DFT results

Ca₂N (R3̄m)
functional: DFT (r2SCAN)
B0: 36 GPa
expt.: bulk modulus 48.9 GPa (powder, synchrotron XRD in a diamond anvil cell without pressure medium)

tetragonal zircon BiVO4 (I41/amd)
functional: vdW-DF2
shear modulus (isotropic average): 33.1 GPa
isotropic Young's modulus: 89.8 GPa
aggregate Poisson's ratio: 0.355
elastic stiffness c11: 176 GPa
elastic stiffness c12: 35.2 GPa
elastic stiffness c13: 75.9 GPa

monoclinic HfO2 (P21/c), on the r2SCAN structure
functional: QSGW
computed bandgap energy: 7.41 eV
expt.: band gap 6.0 eV (monoclinic, approximate)

cubic double perovskite AlNbO₆Sr₂
functional: HSE06+D3
computed bandgap energy: 4.66 eV

monoclinic CrO₄Sr, structure from r2SCAN relaxation
functional: PBE0
computed minimum direct energy gap: 5.08 eV

cubic KNbO₃
functional: AM05
elastic stiffness c33: 408 GPa
elastic stiffness c44: 94.5 GPa
elastic stiffness c66: 94.5 GPa
expt.: C44 90 GPa (cubic perovskite)

rock-salt SnTe
functional: RPBE
B0: 36 GPa
expt.: bulk modulus 37.8 GPa (isotropic average of measured elastic constants)

iron pyrite (FeS₂)
functional: HSEsol
B0: 156 GPa
expt.: bulk modulus 147.9 GPa (pyrite, from single-crystal elastic constants)

h-HoMnO₃
functional: AM05
remark: 4f levels left out
computed minimum direct energy gap: 0.57 eV
expt.: optical gap 1.35 eV (powder, absorption edge)

CaNO₂Ta (Pmc2₁)
functional: revTPSS
lattice parameter a: 7.801 Å
unit cell dimension b: 5.569 Å
cell length c: 5.676 Å

γ-Si3N4 (Fd-3m)
functional: PBE0
heat of formation: -1.05 eV/atom
expt.: formation enthalpy -776 kJ/mol, or -1.149 eV/atom (powder, oxide melt drop solution calorimetry)

cubic SiV₃
functional: DFT-LDA
lattice parameter a: 4.606 Å
expt.: a = 4.732 Å (diffraction)

cubic double perovskite Ba₂O₆TaY
functional: BLYP
lattice parameter a: 8.598 Å
expt.: a = 8.435 Å (diffraction)

Si₃V₅ (I4/mcm)
functional: BEEF-vdW
average volume per atom: 13.0 Å³/atom
expt.: volume 13.21 Å³/atom (diffraction)

anatase (O₂Ti)
functional: BLYP
remark: the highest of several in any direction
zone-center LO phonon frequency: 796 1/cm

LiSrBO3 (P21/c), on the r2SCAN structure
functional: HSE06 with spin-orbit coupling
computed bandgap energy: 6.23 eV
expt.: LiSrBO3 (P21/c): optical gap 5.81 eV (powder, sol-gel phosphor host, Gd-doped samples studied, diffuse reflectance)